optB88-vdW gives a Sb substitutional on Si (site 2 of 3) in Ni2MoSi3 (space group R3m, rhombohedral) (1 out of 12) a N(E) within ~0.4 eV of E_F of 0.517 states/eV per atom.
DFT (r2SCAN) gives Sn substituting for Bi in K2ScBiTe4 (space group P2/m) (1 in 4) a ΔE_sub of 0.45 eV.
hybrid DFT (HSE06) gives the (0001) facet of Pd3RhAs8 (space group R-3, rhombohedral) (3.5 Å thick film) a theoretical E_gap of 0.00 eV.
PET-OMat-S (machine-learned potential) gives InAuYb (space group P-62m, hexagonal) a mean atomic volume of 22.4 A^3/atom. In the lab, it shows a volume of 23.02 Å³/atom (diffraction).
DFT (r2SCAN) predicts that a Bi substitutional on Se (site 2 of 3) in Pb5Mg2S4Se3 (space group Cm, monoclinic) (1 out of 9) has a ΔE_sub of 2.90 eV.
MACE-MPA-0 (machine-learned potential) gives S substituting for Te (12-fold site) in Pd20Te7 (space group R-3) (1 in 14) a ΔE_sub of 1.14 eV.
DFT-PBEsol gives an Al substitutional on Ta in ferroelectric lithium tantalate (1 out of 8) a net spin magnetization integrated over the cell of 2 Bohr magnetons and a maximum site-projected spin moment of 0.435 Bohr magnetons.
HISS gives Ge substituting for As in rock-salt InAs (space group Fm-3m) (1 in 16) a N(E) within ~0.4 eV of E_F of 0.431 states/eV per atom.
mBJ predicts that SnCdAg2Te2SSe (space group P1, triclinic) has an orientationally averaged effective hole mass (harmonic average) of 0.349 m0 and a median energy of optical transitions of 4.528 eV.
DFT-PBEsol gives the (101) facet of PbBaCl4 (space group P4/mmm, tetragonal) (8.2 Å thick film) a γ_surf of 0.17 J m-2.
DFT (r2SCAN) predicts that In4AlGaP3Sb3 (space group Pmm2, orthorhombic) has a Voigt–Reuss–Hill shear modulus of 31.76 GPa, a polycrystalline Young's modulus (Hill) of 80.60 GPa, a ΔE_mix vs. Pmm2 GaAl5P3Sb3 and Pmm2 GaIn5P3Sb3 of -3.293 meV per atom, a Hill-averaged Poisson ratio of 0.269, a calculated Vickers hardness (empirical relation) of 4.796 GPa and a longitudinal wave velocity of the polycrystalline aggregate of 4.481 km s⁻¹.
DFT-PBEsol gives Ag3Pd2Mg3 (space group P-62m, hexagonal) a bulk elastic modulus of 90 GPa.